DFT results

Al₂TiLaO₆ (P3̄m1)
functional: PBE
formation energy per atom: -2.9 eV per atom

Al5GaN6 (P3m1)
functional: MACE-MPA-0+D3(BJ) (machine-learned potential)
G_VRH: 108.5 GPa
modulus of elasticity (Hill average): 271.6 GPa
C11: 362.1 GPa
C12: 135.8 GPa
C13: 90.54 GPa
C33: 294.9 GPa

ordered W₀.₅Mo₀.₅N (Pmm2), -1% strain applied along the [100] axis
functional: PBEsol
volume per atom: 10 Å³ per atom

CSi₁₁ (P3m1)
functional: GFN1-xTB (tight binding)
volume per atom: 20 Å³ per atom

Sn (P63/mmc)
functional: PBEsol
volume per atom: 35 Å³ per atom
measured: Sn (I41/amd): volume 27.06 Å³/atom (298 K, diffraction)

NbTaO₅ (P2₁/m)
functional: PBEsol
formation energy per atom: -2.8 eV per atom

ordered InAl₀.₅Ga₀.₅O₃ (R3)
functional: r2SCAN0
calculated E_g^dir: 5.198 eV

NbBiK₂O₆ (Fm3̄m)
functional: SevenNet-l3i5 (machine-learned potential)
formation energy per atom: -1.8 eV per atom

NbAs (niobium arsenide) (I4₁md)
functional: PBE
volume per atom: 18 Å³ per atom
measured: volume 17.39 Å³/atom (diffraction)

Ba2AlTaO6 (P4/mmm)
functional: PBEsol
remark: doubtful
average high-frequency dielectric constant: 4.985
n_∞ (orientational average): 2.233

Ba₂InNbO₆ (barium indium niobate) (P4/mmm)
functional: PBE
remark: doubtful: the gap is so narrow that the bands may be inverted
direction-averaged hole mass m_h (harmonic mean): 0.637 m₀

BiCs₂SbTe₄ (C2/m)
functional: PET-MAD-S 1.6 (machine-learned potential)
volume per atom: 41 Å³ per atom